According to GGA-PBEsol, Ta2CS (R-3m, no. 166) (under biaxial strain of -1.2% in the (10-10) plane) has an out-of-plane strain normal to (10-10) of 0.949 %. According to MACE-MPA-0 (machine-learned potential), Sn4Cu (Ccce, no. 68) (under biaxial strain of -3% in the (010) plane) has an E(ε) − E(0) of 11.66 meV per atom and a mean in-plane normal stress in the tension-positive convention of -2.753 GPa. At the PET-OMat-S+D3(BJ) (machine-learned potential) level, AlGa4As5 (I-4) shows an E_f of -0.31 eV atom⁻¹. At the revPBE level, InGa2AlP4 (Cm) shows a theoretical minimum direct band gap of 1.121 eV. At the MACE-MPA-0 (machine-learned potential) level, Pd2BaPAs (P4/mmm, no. 123) (under biaxial strain of +1% in the (001) plane) shows an E(ε) − E(0) of 1.032 meV per atom and a mean in-plane normal stress in the tension-positive convention of 0.741 GPa. At the PET-OMat-S (machine-learned potential) level, Cr2WTaP4 (Amm2, no. 38) shows a lowest zone-center optical phonon frequency (negative if imaginary) of 125.9 1/cm. At the GGA-PBE level, MgCu2-type Al2Sc shows a cell volume per atom of 18.2 Å3/atom. According to GGA-PBEsol, TaNO (C2/m) (-1.5% uniaxial strain along [010]) has a cell volume per atom of 13.3 Å3/atom. Experiment gives unstrained TaNO (C2/m) a volume of 13.51 Å³/atom (diffraction). At the TPSS level, Ni3Ag3GaBi (Pmm2) (at 5 GPa) shows a near-Fermi-level density of states (DOS, window half-width ≈ 0.2 eV) of 0.536 states/eV per atom. According to GGA-PBEsol, MnCrPGe (Cm, no. 8) (uniaxially strained by -2% along [100]) (remark: doubtful) has a longest Mn bond length in the first coordination shell of 2.482 angstrom and an average transverse strain of 0.484 %. According to GGA-PBE, gamma-Ge3N4 (Fd-3m) has a cell volume per atom of 10.3 Å3/atom. According to MACE-MPA-0 (machine-learned potential), gamma-copper(I) iodide (F-43m, no. 216) has a longitudinal acoustic velocity (polycrystalline average) of 3.175 km/s, a transverse acoustic velocity v_T in polycrystalline form of 1.566 km/s and a Debye temperature from elastic constants of 172.1 K. In experiments on it, the longitudinal speed of sound is 2.797 km/s (zincblende, single crystal, 300 K, Hill average of single-crystal constants, ultrasonic pulse) and the Debye temperature is 181 K (zincblende).